| crystal | space group | system | method | remark | result | expt. |
|---|---|---|---|---|---|---|
| trigonal SrNiO3 (strontium nickelate) | P-3c1, #165 | - | a learned potential, on slabs that it relaxed and DFT didn't | - | weighted surface energy ⟨γ⟩ from the Wulff construction (slabs optimised with an ML potential, not with DFT) 1.09 J m-2; fractional contribution of the dominant facet family to the Wulff surface area, using MLFF-relaxed rather than DFT-relaxed slabs 67 %; Wulff shape flatness (MLIP-relaxed slabs, no DFT relaxation) 1; Wulff shape elongation (MLIP-relaxed slabs, no DFT relaxation) 2.28; sphericity of the equilibrium crystal shape from slabs relaxed with a machine-learning potential rather than DFT 0.86 | - |
| In2Te | P-3m1 | - | r2SCAN+rVV10 | - | modulus of rigidity 18 GPa; E 45 GPa | - |
| monoclinic CaO2 (calcium dioxide) | C2/c, #15 | (10-1) surface | r²SCAN | - | E_surf 0.55 J m-2 | - |
| rhombohedral La2Co5Ga2 | R-3m, #166 | - | r²SCAN | - | density 8.18 g/cm^3; E_compound − E_competing phases 169 meV per atom; atomisation energy per atom 4.27 eV per atom; DOS(EF) 0.55 per eV per atom | - |
| orthorhombic KBaCu3O6 | Cmcm, #63 | - | r2SCAN+U | - | cell volume per atom 16.4 Å^3/atom | - |
| CaV2O4 | Fddd | - | r2SCAN+U | - | cell volume per atom 12.0 Å^3/atom | CaV2O4 (Pnma): volume 10.54 Å³/atom (diffraction) |
| hexagonal Hf5Ge3 | P6_3/mcm, #193 | - | r²SCAN | - | modulus of rigidity 82 GPa; E 206 GPa | - |
| orthorhombic SrAg2SiS4(001) slab | I222, #23 | - | r2SCAN+rVV10 | - | E_surf 0.56 J m-2 | - |
| Ca3HgMo4O16 | P-4 | - | HSE | - | calculated band-gap energy 3.53 eV | - |
| orthorhombic ordered Cs2Ba0.5Ca0.5H4(011) slab | Cmmm, #65 | - | r²SCAN | - | E_surf 0.23 J m-2 | - |
| triclinic Ag6HgAl6O13 | P-1, #2 | - | r²SCAN | - | net spin moment 0.00 μB per atom | - |
| β-triboron silicide | - | - | r²SCAN | no self-trapped carrier was found | self-trapping energy of the hole polaron 0.00 eV | - |
| rhombohedral CeThO4 | R-3m, #166 | - | HSE | - | calculated band-gap energy 3.52 eV | - |
| tetragonal La2MgO2 | I4/mmm, #139 | - | r²SCAN | - | cell volume per atom 25.6 Å^3/atom | - |
| hexagonal WPt3 | P-6m2, #187 | - | r²SCAN | - | cell volume per atom 15.4 Å^3/atom | - |
| tetragonal HfAl2Ge(110) slab | I4/mmm, #139 | - | GGA-PBEsol | - | E_vac − EF 4.09 eV | - |
| monoclinic Cd2In2Te5 | C2, #5 | - | r2SCAN+rVV10 | - | density 5.74 g/cm^3; E_compound − E_competing phases 12 meV per atom; atomisation energy per atom 2.75 eV per atom | - |
| Si15BC16 | Cm | (110) surface | r²SCAN | may be polar | E_surf 2.65 J m-2 | - |
| monoclinic Cs2SnTeSe2(11-1) slab | C2/m, #12 | - | r²SCAN | - | E_surf 0.12 J m-2 | - |
| Y6RuO12 | R-3 | - | r²SCAN | the magnetic order is undecided | net spin moment 0.11 μB per atom | - |
| orthorhombic TaW3 | Immm, #71 | isolated Cu impurity | r²SCAN | - | Cu solution enthalpy 1.89 eV; heat of solution of copper at its solubility limit 1.89 eV; change in supercell volume due to one Cu atom -2.3 Å³; excess of the dissolution enthalpy at saturation over its element-referenced value 0.00 eV | - |
| CaCuSbS3 | Pmn21 | - | r2SCAN+rVV10 | - | formation energy per atom -1.00 eV per atom | - |
| monoclinic Y3Ta9O26F | P2_1/m, #11 | - | r2SCANh | - | calculated band-gap energy 0.45 eV | - |
| half-Heusler TiCoAs | F-43m, #216 | - | r²SCAN | - | bulk modulus 177 GPa | - |
| triclinic USc6C6 | P1, #1 | - | HSE | - | calculated band-gap energy 0.49 eV | - |
| cubic CdTe2 | Pa-3, #205 | - | r2SCANh | - | formation energy per atom -0.35 eV per atom | - |
| Al3BN4 | Cm | (31-3) surface | r2SCAN+rVV10 | - | E_surf 2.08 J m-2 | - |
| monoclinic LaW2SbO9 | C2/c, #15 | - | r²SCAN | - | modulus of rigidity 21 GPa; E 54 GPa | - |
| tetragonal Be7C2N2 | P-4m2, #115 | - | r²SCAN | - | formation energy per atom -0.67 eV per atom | - |
| hexagonal LuInZr2N2 | P6_3/mmc, #194 | - | r²SCAN | - | density 8.63 g/cm^3; E_compound − E_competing phases 40 meV per atom; atomisation energy per atom 6.08 eV per atom; DOS(EF) 0.51 per eV per atom | - |
| orthorhombic Ti3Co4Be7Si(100) slab | Immm, #71 | no spin | r²SCAN | - | E_surf 2.61 J m-2 | - |
| hexagonal SrAl3(10-12) slab | P6_3/mmc, #194 | - | r²SCAN | - | E_surf 0.79 J m-2 | - |